DFT results

HISS predicts that the V_{Ag}× defect (site 1 of 2) in CrAg3S4 (chromium silver sulfide) [I-42m] (32-atom supercell) has a M_tot per cell of 3 μB and a largest on-site spin moment of 2.178 μB. WC gives the Sn_{V} defect in V2OF4 [P-1] (1/8 substitution) a M_tot per cell of 13 μB and a largest on-site spin moment of 2.051 μB. r2SCAN meta-GGA predicts that the Cs_{K} defect in cubic potassium hexafluoromanganate (1/8 substitution) has a M_tot per cell of 12 μB and a largest on-site spin moment of 2.569 μB. DFT (PBEsol) gives the Zr_{Gd} defect in M-type gadolinium tantalate (1/4 substitution) a M_tot per cell of 20.04 μB and a largest on-site spin moment of 6.806 μB. r2SCAN meta-GGA gives Sn substituting for Ti in Ti2VO5 [C2/c] (1 in 8) a M_tot per cell of 12 μB and a largest on-site spin moment of 2.016 μB. DFT (PBEsol) predicts that a neutral Te vacancy (site 5 of 6) in SnGe6STe6 [Cm] (42-atom cell) has a M_tot per cell of 0.084 μB and a largest on-site spin moment of 0.008 μB. r2SCAN meta-GGA predicts that the Sn_{Fe} defect in naquite (iron monosilicide) (6.25% Sn-doped) (remark: doubtful: the moment doesn't fit the electron count, so bands are partly filled on this k-mesh) has a M_tot per cell of 10.38 μB and a largest on-site spin moment of 1.209 μB. r2SCAN meta-GGA gives the V_{Pt}× defect (site 2 of 5) in MnPt14Pd intermetallic [P4/mmm] (32-atom supercell) (remark: doubtful) a M_tot per cell of 13.73 μB. DFT (PBEsol) predicts that the V_{As}× defect (next to 3 Al and 1 In) in InAl3P2As2 [P3m1] (72-atom supercell) (remark: doubtful: the moment doesn't fit the electron count, so bands are partly filled on this k-mesh) has a M_tot per cell of 0.750 μB and a largest on-site spin moment of 0.061 μB. r²SCAN+D4 predicts that the Bi_{Se} defect in Al2Se2Te [I41md] (1/16 substitution) has a M_tot per cell of 1 μB and a largest on-site spin moment of 0.203 μB. r²SCAN+rVV10 predicts that the N_{O} defect (4-fold site) in Zr3SiO8 [I-42m] (1/32 substitution) has a M_tot per cell of 1 μB and a largest on-site spin moment of 0.562 μB. DFT-LDA gives the Te_{I} defect (site 1 of 2) in NaTl2BiI6 (sodium thallium bismuth iodide) [R3] (1/18 substitution) a M_tot per cell of 1 μB and a largest on-site spin moment of 0.242 μB. DD-PBE0 predicts that the Sb_{In}× defect (next to 2 P and 2 Sb) in In5AlP4Sb2 [Pmm2] (24-atom supercell) has a M_tot per cell of 0.000 μB and a largest on-site spin moment of 0.000 μB. DFT (PBEsol) gives the Cl_{S} defect (site 4 of 4) in MgZn2S2Se [P3m1] (1/16 substitution) (remark: doubtful) a M_tot per cell of 0.439 μB and a largest on-site spin moment of 0.021 μB. MGGAC predicts that the Au_{Mg} defect in Li2MgBr4 (lithium magnesium bromide) [Cmmm] (1/8 substitution) has a M_tot per cell of 1.01 μB and a largest on-site spin moment of 0.461 μB. r2SCAN meta-GGA gives the Lu_{Ca} defect in CaV2O5 (calcium vanadium oxide) [P21/m] (1/4 substitution) (remark: doubtful) a M_tot per cell of 0.003 μB and a largest on-site spin moment of 0.967 μB. optB88-vdW gives Ag substituting for Mg (site 1 of 2) in Mg3MoN4 [Pmn21] (1 in 12) a M_tot per cell of 1 μB and a largest on-site spin moment of 0.220 μB. DFT (PBEsol) gives the S_{Cl} defect in CsO3Cl [R3m] (1/7 substitution) a M_tot per cell of 1 μB and a largest on-site spin moment of 0.207 μB. HISS gives the Co_{Mn} defect in dimanganese boride [I4/mcm] (1/16 substitution) (remark: doubtful) a M_tot per cell of 43.84 μB. r²SCAN+rVV10 predicts that the F_{i}× defect in Cs2CoS2F [P-3m1] (24-atom supercell) has a M_tot per cell of 1 μB and a largest on-site spin moment of 0.102 μB. r2SCAN meta-GGA predicts that the V_{F}× defect in LiF2H [R-3m] (32-atom supercell) has a M_tot per cell of 1 μB and a largest on-site spin moment of 0.322 μB. DFT-LDA predicts that Bi substituting for Se in Zn4S3Se [P63mc] (1 in 6) (remark: doubtful: the k-mesh, or the interpolation on it, may be too coarse) has a M_tot per cell of 0.000 μB and a largest on-site spin moment of 0.000 μB. DFT (PBEsol) gives the V_{La}× defect in lanthanum scandate [P-6m2] (45-atom supercell) (remark: doubtful: the moment doesn't fit the electron count, so bands are partly filled on this k-mesh) a M_tot per cell of 2.749 μB and a largest on-site spin moment of 0.119 μB. r2SCAN meta-GGA gives vanadium replacing Sn in stannite-type Cu2HgSnS4 (1/4 substitution) a M_tot per cell of 1.002 μB and a largest on-site spin moment of 1.304 μB. r2SCAN meta-GGA predicts that the Hg_{Al} defect in BeAl2SiN4 [I-42m] (1/16 substitution) has a M_tot per cell of 1 μB and a largest on-site spin moment of 0.127 μB. DFT (PBEsol) gives the Ta_{Sn} defect in chalcopyrite zinc tin phosphide (1/8 substitution) a M_tot per cell of 0.926 μB and a largest on-site spin moment of 0.418 μB. r2SCAN meta-GGA predicts that a neutral O vacancy in MnPbTeO6 [P312] (27-atom cell) (remark: not the ground state) has a M_tot per cell of 9 μB and a largest on-site spin moment of 2.660 μB. PBEsol+D3(BJ) predicts that Te substituting for Br in BaH5O3Br [P4/nmm] (1 in 4) has a M_tot per cell of 1 μB and a largest on-site spin moment of 0.420 μB. DFT-LDA predicts that the Bi_{Si} defect in pyrite-type SiN2 (1/16 substitution) (remark: doubtful: the moment doesn't fit the electron count, so bands are partly filled on this k-mesh) has a M_tot per cell of 0.804 μB and a largest on-site spin moment of 0.116 μB. BEEF-vdW predicts that the As_{Ni} defect in ilmenite nickel(II) titanate [R-3] (1/8 substitution) (remark: not the ground state) has a M_tot per cell of 13 μB and a largest on-site spin moment of 1.484 μB. DFT (PBEsol) gives the V_{In}× defect (next to 2 As, 1 P and 1 Sb) in In5P3AsSb [Cm] (30-atom supercell) (remark: doubtful) a M_tot per cell of 0.000 μB and a largest on-site spin moment of 0.000 μB. Experimentally, Bi2Fe4O9 (Pbam) has an ordered moment of 3.73 μB (single crystal, for Fe, 15 K, single-crystal neutron diffraction). HSE06 hybrid DFT predicts that Bi2Fe4O9 (bismuth iron oxide) [Pmc21] has a M_tot per cell of 40 μB and a largest on-site spin moment of 4.256 μB.